Simulation summary

Q: What does r2SCAN meta-GGA give for NiCoB₂ in Amm2, orthorhombic?
A: The atomic volume is 7.8 Å^3/atom.

Task: estimate the PET-OMat-S (machine-learned potential) result for CuSbTe in C2/c, monoclinic.
Answer: atomic volume 25.2 Å^3/atom

Q: What does HISS give for Al₂BaTe₄ in P4/nbm, tetragonal?
A: The atomic volume is 35.5 Å^3/atom.
In the lab, Al2BaTe4 (P4/nbm) shows a volume of 34.77 Å³/atom (diffraction).

Task: estimate the r2SCAN meta-GGA result for ordered Ta₀.₇₅Nb₁.₂₅Mo in I4/mmm, tetragonal.
Answer: atomic volume 17.1 Å^3/atom

Q: What does DFT-LDA give for Ti₂Zr₃Zn in P4/mmm, tetragonal?
A: The atomic volume is 18.4 Å^3/atom.

Q: What does HSE06 hybrid DFT give for ordered HgS₀.₅Te₀.₅ in P4̄m2, tetragonal (biaxial ε∥ = +2%, (001) plane)?
A: The atomic volume is 30.9 Å^3/atom.

Q: What does DFT (PBEsol) give for Ag₂CS₃ in P2₁/m, monoclinic?
A: The atomic volume is 20.0 Å^3/atom.

Task: estimate the DFT-LDA result for GaGeP in P3m1.
Answer: atomic volume 20.4 Å^3/atom

Task: estimate the DFT (PBEsol) result for AlY₂Si₂ in Immm, orthorhombic (biaxial ε∥ = -1%, (001) plane).
Answer: atomic volume 19.6 Å^3/atom
In the lab, unstrained AlY2Si2 (Immm) shows a volume of 20.17 Å³/atom (diffraction).

Task: estimate the PET-MAD-S 1.6 (machine-learned potential) result for Zn₆Pd₃ZrHf₂ in Imm2, orthorhombic.
Answer: atomic volume 15.8 Å^3/atom

Task: estimate the HSE06 hybrid DFT result for Y₂Ge₂O₇ in C2/m, monoclinic.
Answer: atomic volume 14.1 Å^3/atom
In the lab, Y2Ge2O7 (P43212) shows a volume of 13.01 Å³/atom (295 K, diffraction).

Task: estimate the DFT (PBEsol) result for MgSr₅S₆ in C2/m, monoclinic (uniaxially strained by +2.4% along [010]).
Answer: atomic volume 25.4 Å^3/atom

Q: What does DFT-LDA give for Cu₂YMgSi₂ in P3̄m1, trigonal?
A: The atomic volume is 15.6 Å^3/atom.

Task: estimate the HSE06 hybrid DFT result for CdBeGe₂P₄ in I4̄, tetragonal.
Answer: atomic volume 19.8 Å^3/atom

Task: estimate the PET-OMAD-S+D3(BJ) (machine-learned potential) result for WMo3Se8 in P-6m2 (+1.5% uniaxial strain along [11-20]).
Answer: atomic volume 18.9 Å^3/atom

Q: What does HSE06 hybrid DFT give for Ca2AlGaO5 in Cm?
A: The atomic volume is 11.8 Å^3/atom.

Task: estimate the MACE-MPA-0 (machine-learned potential) result for Li3Nb3Fe2OsSn3 in Imm2.
Answer: atomic volume 14.8 Å^3/atom

Task: estimate the PET-OMat-S (machine-learned potential) result for MoVSi₂Ge₂ in Cm, monoclinic.
Answer: atomic volume 14.1 Å^3/atom

Task: estimate the SevenNet-0 (machine-learned potential) result for MoTiNb₂ in Fm3̄m, cubic.
Answer: atomic volume 17.2 Å^3/atom

Q: What does vdW-DF-C09 give for ordered Sn₀.₃₇₅Ge₀.₆₂₅ in R3m, rhombohedral?
A: The atomic volume is 28.1 Å^3/atom.

Task: estimate the MACE-MPA-0 (machine-learned potential) result for Pt₃Cu₂La in Cmmm, orthorhombic.
Answer: atomic volume 17.7 Å^3/atom

Task: estimate the DFT (PBEsol) result for GdVO4 in P4/nbm (-3% uniaxial strain along [110]).
Answer: atomic volume 11.7 Å^3/atom
Experimentally, unstrained GdVO4 (I41/amd) has a volume of 13.86 Å³/atom (293 K, diffraction).

Q: What does GAM give for HgCd4STe4 in R3m?
A: The atomic volume is 36.3 Å^3/atom.

Task: estimate the DFT (PBEsol) result for Sr2P2O7 in C2/m.
Answer: atomic volume 14.6 Å^3/atom
In the lab, Sr2P2O7 (Pna21) shows a volume of 14.42 Å³/atom (diffraction).

Task: estimate the DFT-LDA result for Ni₂YSi₂ in I4/mmm, tetragonal (biaxial ε∥ = +2%, (110) plane).
Answer: atomic volume 14.4 Å^3/atom
In experiments on unstrained Ni2YSi2 (I4/mmm), the volume is 14.97 Å³/atom (diffraction).

Q: What does DFT (PBEsol) give for InPbN in P4/nmm, tetragonal?
A: The atomic volume is 19.8 Å^3/atom.

Q: What does SevenNet-l3i5 (machine-learned potential) give for RhRuHf₂ in Fm3̄m, cubic?
A: The atomic volume is 17.3 Å^3/atom.

Q: What does DFT (PBEsol) give for FePdSrGe₂ in F222, orthorhombic?
A: The atomic volume is 18.5 Å^3/atom.

Task: estimate the r2SCAN+D3(BJ) result for BaB2GeO6 in R-3 (-0.75% uniaxial strain along [0001]).
Answer: atomic volume 11.6 Å^3/atom

Task: estimate the DFT (PBEsol) result for Pd₂Mo in R3̄m, rhombohedral.
Answer: atomic volume 14.7 Å^3/atom

Task: estimate the PET-OMat-S (machine-learned potential) result for HgMn₅S₂Te₄ in P3m1, trigonal (remark: not the ground state).
Answer: atomic volume 29.2 Å^3/atom

Task: estimate the DFT-LDA result for ordered Ga₀.₅Al₀.₅Sb in Pmc2₁, orthorhombic.
Answer: atomic volume 28.1 Å^3/atom